Calculated properties

Q: What does r²SCAN+DMFT at 600 K with no U on the anions give for V₃Ta₆O₁₁ (P-3m1) (double counting: following, bands: r2scan, kelvin: 600, wavelength: 633)?
A: The gap of the paramagnet in DMFT's optics is 1.4 eV, the reflectance at 633 nm by DMFT is 32 %, the absorption coefficient at 633 nm by DMFT is 5.8 per μm, the photon energy at which an insulator's absorption reaches 5 per μm by DMFT is 1.9 eV and the solar absorptance of an insulator's 200 nm film by DMFT is 50 %.

Q: What does HSE06 hybrid DFT give for gamma-Ca₂GeO₄?
A: The volume is 14.5 Å³/atom.
As measured, it has a volume of 14.46 Å³/atom (295 K, diffraction).

Task: estimate the DFT (PBEsol) result for Sc₃P₂S (P6₃/mmc).
Answer: phonon-limited resistivity at 300 K 16.4 μΩ cm

Q: What does HSEsol give for SnTe₃O₈ (Ia-3)?
A: The volume is 14.3 Å³/atom.
In the lab, it shows a volume of 14.42 Å³/atom (diffraction).

Task: estimate the r²SCAN+rVV10 result for Cu3GeS4 (I-42m).
Answer: density 4.58 g/cm³, energy above competing phases -14 meV/atom, cohesive energy 4.02 eV/atom and states at Fermi level 0.58 per eV per atom

Task: estimate the Ziman's formula (on r²SCAN's electron-phonon coupling, with PBEsol's spin-orbit correction) result for Bi₂Zn₂Cs (I4/mmm) (spin-orbit: if heavy).
Answer: rise of the phonon-limited resistivity with temperature at 300 K in r2SCAN, with any correction for spin-orbit coupling 0.339 % per K

Task: estimate the r²SCAN+U, with HSE06's ε∞ result for V₂NiO₆ (P2₁/c).
Answer: highest vibration at Γ, with the longitudinal shift 914 cm⁻¹ and static birefringence 2.90

Q: What does rev-vdW-DF2 give for SbTe₅ (P2/m)?
A: The volume is 32.0 Å³/atom.

Task: estimate the r²SCAN+rVV10 result for AgTlTe (Pnma).
Answer: net moment 0.00 μB/atom

Task: estimate the r²SCAN+rVV10 result for CaBeSi (P-6m2).
Answer: energy of formation -0.38 eV/atom

Task: estimate the r²SCAN+D4 result for Y₂HPO₂ (Cmcm).
Answer: density 4.62 g/cm³

Q: What does r²SCAN+DMFT at 600 K with no U on the anions, paramagnetic, at long wavelengths give for Ni₄SiO₇ (P6₃) (double counting: following, bands: r2scan, kelvin: 600, wavelength: 633)?
A: The long-wave refractive index by DMFT is 2.49.